Simulation summary

With r2SCAN, we obtain for MgK<sub>2</sub>H<sub>3</sub>F (space group #71) (at 6 GPa) a unit cell dimension a of 3.761 Å, a lattice constant b of 3.926 Å, a length of lattice vector c of 12.67 Å, a ρ<sub>calc</sub> of 2.210 g/cm^3, an average nearest-neighbor distance ⟨d<sub>NN</sub>⟩ of 2.095 Å and a shortest bond length from F to its first coordination sphere of 1.963 Å. With r2SCAN-L, we obtain for Cd<sub>4</sub>Mg<sub>2</sub>S<sub>3</sub>Se<sub>3</sub> (space group #156) a volume of 26.2 Å3/atom. With HISS, we obtain for In2ZrF6 (space group C2/m) (+1% uniaxial strain along [100]) a theoretical min. direct gap of 4.085 eV. With HISS, we obtain for Fe3Si (space group Fm-3m) (-2.4% uniaxial strain along [001], other dimensions held) a density of states within about 0.2 eV of the Fermi energy of 0.227 states/eV per atom, a spin polarisation in the vicinity of the Fermi level of -4.20 % and a highest spin moment of any atom of 2.939 μB. In the lab, unstrained Fe3Si (Cu2MnAl type, Fm-3m) shows an ordered moment of 2.15 μB (for Fe, Fe II site). Calculations on TaNi2B2 (space group I4/mmm) with PBEsol yield a density of states within about 0.2 eV of the Fermi energy of 0.566 states/eV per atom, a G<sub>Hill</sub> of 180.8 GPa, a modulus of elasticity (Hill average) of 451.8 GPa, an elastic stiffness coefficient c<sub>11</sub> of 484.1 GPa, an elastic stiffness coefficient c<sub>12</sub> of 224.2 GPa and an elastic stiffness coefficient c<sub>13</sub> of 187.1 GPa. Calculations on TiNaKF<sub>6</sub> (space group #149) (+3% biaxial strain in the (10-10) plane) with DD-RSH-CAM yield a theoretical energy band gap of 12.65 eV. With PBEsol, we obtain for CsCl-type InRh (space group #221) (-1.6% biaxial strain in the (110) plane) a volume of 16.0 Å3/atom. In experiments on unstrained InRh (Pm-3m), the volume is 16.32 Å³/atom (diffraction). With LDA, we obtain for ZrSc<sub>2</sub>Mg<sub>2</sub> (space group #139) a density of states within about 0.2 eV of the Fermi energy of 0.923 states/eV per atom. With r2SCAN, we obtain for Ga<sub>2</sub>InAsSb<sub>2</sub> (space group #156) (-2.4% biaxial strain in the (0001) plane) a unit cell dimension a of 4.229 Å, a length of lattice vector c of 10.80 Å, a ρ<sub>calc</sub> of 5.684 g/cm^3, an average nearest-neighbor distance ⟨d<sub>NN</sub>⟩ of 2.598 Å, a shortest bond length from As to its first coordination sphere of 2.550 Å and a maximum first-shell As–neighbour separation r<sub>max</sub> of 2.633 Å. Calculations on Pb4HgSTe4 (space group R3m) with PBEsol yield a directionally averaged hole effective mass (harmonic mean) of 0.228 mₑ. With HSE06, we obtain for CaAu<sub>4</sub>Sb<sub>2</sub> (space group #166) a theoretical energy band gap of 0.00 eV. With r2SCAN, we obtain for Mo<sub>2</sub>ZrSiC<sub>4</sub> (space group #156) a volume of 12.9 Å3/atom. Calculations on GaAlNa<sub>2</sub>Se<sub>4</sub> (space group #121) with r2SCAN (remark: doubtful) yield an electron effective mass m* of 0.44 mₑ. Calculations on Cu<sub>2</sub>Mo (space group #191) with rSCAN yield a density of states within about 0.2 eV of the Fermi energy of 0.866 states/eV per atom and a mean magnitude of the group velocity on the Fermi surface of 3.016 10⁵ m/s. With r2SCAN, we obtain for Au<sub>3</sub>RbSi (space group #160) (+1.5% biaxial strain in the (11-20) plane, other dimensions held) (remark: without LO-TO splitting) an ω<sub>max</sub>(Γ) of 295 cm-1. Calculations on InCu<sub>2</sub>Pt (space group #123) with SCAN yield a density of states within about 0.2 eV of the Fermi energy of 0.352 states/eV per atom and a mean magnitude of the group velocity on the Fermi surface of 7.555 10⁵ m/s. With PET-OMat-S+D3(BJ) (machine-learned potential), we obtain for AlBNP (space group #26) (+3% biaxial strain in the (100) plane, other dimensions held) a strain energy of 26.35 meV per atom and an average in-plane stress (σ<sub>xx</sub> + σ<sub>yy</sub>)/2 (tensile > 0) of 11.44 GPa. With r2SCAN, we obtain for Sr3Ga3Ge2SbO14 (space group P321) (+1.5% biaxial strain in the (0001) plane) a strain energy of 3.146 meV per atom and an average in-plane stress (σ<sub>xx</sub> + σ<sub>yy</sub>)/2 (tensile > 0) of 2.419 GPa. Calculations on AuS<sub>2</sub>Cl (space group #20) with rVV10 yield a lowest q = 0 optical phonon frequency ν<sub>opt</sub> (minus sign if imaginary) of 45.90 cm-1. With HSE06, we obtain for AlIr<sub>2</sub>Mo (space group #123) (on the lattice of MoNi2Al) a density of states within about 0.2 eV of the Fermi energy of 0.240 states/eV per atom and a mean magnitude of the group velocity on the Fermi surface of 8.447 10⁵ m/s. Calculations on CaS3 (space group Aea2) (-0.75% biaxial strain in the (001) plane) with r2SCAN+D3(BJ)-ATM yield a volume of 21.7 Å3/atom. With r2SCAN, we obtain for Cu<sub>2</sub>LuBaGe<sub>2</sub> (space group #164) a resistivity ρ at 300 K of 51.8 micro-ohm cm. With evGW@r2SCAN, we obtain for In3GaSe4I4 (space group P1) a theoretical energy band gap of 2.97 eV. Calculations on ZnPdCe<sub>2</sub>O<sub>6</sub> (space group #148) with MACE-MPA-0+D3(BJ) (machine-learned potential) yield a lowest q = 0 optical phonon frequency ν<sub>opt</sub> (minus sign if imaginary) of 91.59 cm-1.